Simulation summary

* β-GaN: DFT-LDA Poisson's ratio νH in the Hill approximation 0.267, empirically estimated Vickers hardness 16.90 GPa, polycrystalline longitudinal sound velocity 7.491 km/s, polycrystalline transverse sound velocity 4.226 km/s, Debye temperature from elastic wave velocities 627.5 K [experimental value: Knoop hardness = 1830 kgf/mm² (zincblende); GaN (P63mc): Poisson's ratio = 0.255 (isotropic average of measured elastic constants), transverse speed of sound = 4.444 km/s (single crystal, average of measured single-crystal elastic constants); GaN (wurtzite, P63mc): longitudinal speed of sound = 8 km/s, Debye temperature = 600 K]
* MgBi2TiO6 (R-3), +1.5% biaxial strain in the (0001) plane: DFT (PBEsol) volume per atom 12.5 Å^3/atom
* Ba2SrTi3O9 (Pmm2), ε_[001] = -1.2%, uniaxial: rigid-ion Morse (force field) (remark: doubtful) strain energy per atom 0.827 meV atom⁻¹, tension-positive uniaxial stress -1.777 GPa
* In3Ga2As5 (I-4m2), -1.5% biaxial strain in the (100) plane: optB88-vdW computed electronic band gap 0.00 eV